Calculated properties

DFT (PBEsol) run on Ba2Au4Sn2SeS5Te2 (P1) finished: volume per atom = 27.8 A^3/atom
PET-OMat-S+D3(BJ) (machine-learned potential) run on Ca1 P1 S3 (#148), +3% axial strain in the [1-100] direction finished: volume per atom = 23.0 A^3/atom
r2SCAN meta-GGA run on Al1 Co3 Ge2 Hf2 W1 (#6) finished: volume per atom = 14.4 A^3/atom
r2SCAN meta-GGA run on La4 N5 Zr1 (#87) finished: volume per atom = 17.0 A^3/atom
r²SCAN+D4 run on C6H5BrN2 (#2), pressurized to 1 GPa finished: volume per atom = 11.3 A^3/atom
DFT (PBEsol) run on Ge2 Ni1 Pd1 (#11), pressurized to 12 GPa finished: volume per atom = 13.6 A^3/atom
SevenNet-l3i5 (machine-learned potential) run on LiSr2AgO4 (P4/mmm) finished: volume per atom = 14.4 A^3/atom
r2SCAN meta-GGA run on NiAs-type MgTe (P63/mmc), -1% uniaxial strain along [1-100] finished: volume per atom = 26.1 A^3/atom [experimental value: unstrained MgTe (P63mc): volume 33.00 Å³/atom (diffraction)]
DFT (PBEsol) run on Nb7Co6 μ phase, pressurized to 8 GPa finished: volume per atom = 13.4 A^3/atom
HSE06+D3 run on Cd2Al2Se3Te2 (P-3m1), +3% biaxial strain in the (0001) plane finished: volume per atom = 28.5 A^3/atom
HSE06 hybrid DFT run on ordered Mg0.5Zn0.5S0.25Se0.75 (#113) finished: volume per atom = 23.7 A^3/atom
PET-OMat-S+D3(BJ) (machine-learned potential) run on ZnCdSe2 (R3m) finished: volume per atom = 25.6 A^3/atom
r²SCAN+rVV10 run on Mo1 Pt1 S6 V1 (#8) finished: volume per atom = 17.8 A^3/atom
r2SCAN meta-GGA run on CaGeTe2 (P4/mmm) finished: volume per atom = 29.9 A^3/atom
DFT (PBEsol) run on Al1 Cr1 Hf1 Ru1 (#216), ferromagnetic alignment finished: volume per atom = 15.1 A^3/atom
BEEF-vdW run on A15 Nb3Au, ε_biax = -1.2% in the (001) plane finished: volume per atom = 17.8 A^3/atom [experimental value: unstrained Nb3Au (Pm-3n): volume 17.56 Å³/atom (diffraction)]
PET-OMat-S (machine-learned potential) run on Ac2O3 (P-3m1), -2% biaxial strain in the (0001) plane finished: volume per atom = 18.2 A^3/atom [experimental value: unstrained Ac2O3 (P-3m1): volume 18.16 Å³/atom (diffraction)]
PET-OMat-S (machine-learned potential) run on Cu2 Fe1 Ni9 (#123), +1.2% axial strain in the [001] direction finished: volume per atom = 11.0 A^3/atom
r²SCAN+rVV10 run on Ag3 Al3 Co2 (#123), pressurized to 10 GPa (remark: doubtful) finished: volume per atom = 13.3 A^3/atom
PET-OMat-S+D3(BJ) (machine-learned potential) run on SnSSe (Ima2) finished: volume per atom = 30.3 A^3/atom
r²SCAN+D3(BJ) run on As1 Sb1 Te3 (#12) finished: volume per atom = 31.3 A^3/atom
PET-MAD-S 1.6 (machine-learned potential) run on Br6 Ga1 W1 (#216) finished: volume per atom = 32.7 A^3/atom
MS0 run on Al1 Na1 S4 Si1 (#82) finished: volume per atom = 23.6 A^3/atom
HSE03 run on Au1 Mo3 (#223) finished: volume per atom = 15.6 A^3/atom
r2SCAN meta-GGA run on ordered Mg0.5Hg0.5Se0.25Te0.75 (#156) finished: volume per atom = 33.2 A^3/atom
PET-OMat-S (machine-learned potential) run on As4SSe5 (C2/m) finished: volume per atom = 24.9 A^3/atom
DFT (PBEsol) run on Al1 Ga4 In1 Sb6 (#25) finished: volume per atom = 29.7 A^3/atom
PET-OMat-S (machine-learned potential) run on ordered FeTe0.5Se0.5S (#6), pressurized to 8 GPa finished: volume per atom = 15.6 A^3/atom
r2SCAN meta-GGA run on F5 Sn1 V1 (#71), magnetic moments reversed on every other (110) plane finished: volume per atom = 16.2 A^3/atom
r²SCAN+D3(BJ) run on Hf3 S2 Se1 Ta1 Te5 (#6) finished: volume per atom = 27.3 A^3/atom
r²SCAN+D3(BJ) run on silver tricyanomethanide (#46) finished: volume per atom = 14.9 A^3/atom
r²SCAN+D3(BJ)-ATM run on C1 Cl3 F3 Si1 (#12), +1.6% axial strain in the [100] direction finished: volume per atom = 21.0 A^3/atom [experimental value: unstrained C1 Cl3 F3 Si1 (C2/m): volume 21.24 Å³/atom (diffraction)]